Computed values

Within PBEsol, orthorhombic Ba5P4(100) surface [Pnma] (film 8.3 angstroms in thickness) is found to have an ionization energy of 2.15 eV.
orthorhombic ordered Sn0.5Ge0.5N(010) surface [Ima2] (film 11.5 angstroms in thickness) was studied in optB88-vdW, where its ionization energy equals 4.59 eV.
A freestanding sheet of trigonal ScGaS3 [P3m1] (1 monolayer) was studied in PBE+D3(BJ) (remark: doubtful), where its ionization energy equals 7.02 eV.
The (11-20) surface of In2CS [P3m1] (7.6 Å film) was studied in rSCAN, where its ionization energy equals 5.12 eV.
The (110) surface of InAlSb2 [I-42d] (9.0 Å film) was studied in PBEsol, where its ionization energy equals 4.76 eV.
In experiments on HgTe (F-43m), the ionisation energy is 5.5 eV (photoelectric threshold). Within BLYP, cinnabar-type HgTe(10-10) surface (film 17.8 angstroms in thickness) is found to have an ionization energy of 4.76 eV.
The (11-20) surface of Ga2AlSbAs2 [P3m1] (6.2 Å film) was studied in LDA, where its ionization energy equals 5.07 eV.
Within HSE06, trigonal Mg2ZnO3(10-10) surface [P-3m1] (film 10.4 angstroms in thickness) is found to have an ionization energy of 4.91 eV.
Experimentally, Sn3N4 (Fd-3m) has an ionisation energy of 5.9 eV (film). β-Sn3N4(0001) surface [P63/m] (film 3.4 angstroms in thickness) was studied in PBE, where its ionization energy equals 5.87 eV.
rhombohedral ordered AlP0.5As0.25Sb0.25(11-20) surface [R3m] (film 8.1 angstroms in thickness) was studied in PBE, where its ionization energy equals 5.17 eV.
Experiment gives GaN (P63mc) an ionisation energy of 7.5 eV (p-type; sum of electron affinity and band gap). α-GaN(10-10) surface (film 11.2 angstroms in thickness) was studied in HSE06@PBE, where its ionization energy equals 6.52 eV.
A sheet of Janus PtSSe [P3m1] (1 layer) was studied in LDA (remark: doubtful), where its ionization energy equals 6.23 eV.
rhombohedral GaAlO3(11-20) surface [R-3] (film 4.9 angstroms in thickness) was studied in PBE, where its ionization energy equals 6.75 eV.
monoclinic ZrO2(010) surface [P21/c] (film 5.2 angstroms in thickness) was studied in HSE06 (remark: doubtful: the cell's symmetry or starting geometry may have kept it from a lower structure), where its ionization energy equals 4.73 eV.
CuPt-ordered In0.5Ga0.5Sb(11-20) surface (film 8.9 angstroms in thickness) was studied in PBEsol, where its ionization energy equals 4.59 eV.
Within LDA, a sheet of TlGaS2 [P3m1] (1 layer) (remark: doubtful) is found to have an ionization energy of 6.72 eV.
Within HSE06@PBE, orthorhombic ordered Ga0.2Al0.8As(100) surface [Imm2] (film 4.1 angstroms in thickness) is found to have an ionization energy of 5.99 eV.
Within LDA, orthorhombic ordered Si0.5Ge0.5(010) surface [Pmm2] (slab thickness 13.9 Å, H-passivated) is found to have an ionization energy of 4.24 eV.
Experimentally, SiO2 (amorphous) has an ionisation energy of 9.4 eV. Within LDA, the (100) surface of stishovite (SiO2) [P42/mnm] (film 18.9 angstroms in thickness) is found to have an ionization energy of 8.80 eV.
Within PBEsol, tetragonal SnSe2(110) surface [I-42d] (film 8.2 angstroms in thickness) is found to have an ionization energy of 5.94 eV.
Experiment gives CuInSe2 (I-42d) an ionisation energy of 5.65 eV (single crystal, (011) face, photoelectron spectroscopy). chalcopyrite CuInSe2(110) surface (film 6.1 angstroms in thickness) was studied in revPBE+D3, where its ionization energy equals 5.00 eV.
Within PBEsol+D3, tetragonal In3P2As(100) surface [I-4m2] (film 4.3 angstroms in thickness) is found to have an ionization energy of 5.22 eV.
A sheet of Ga2SeS [P3m1] (2 layers) was studied in HSE06@PBE (remark: doubtful), where its ionization energy equals 6.38 eV.
Within PBE, a (001) thin film of NaCl (ca. 14 Å thick, outermost sodium exchanged for silver) is found to have an ionization energy of 5.77 eV.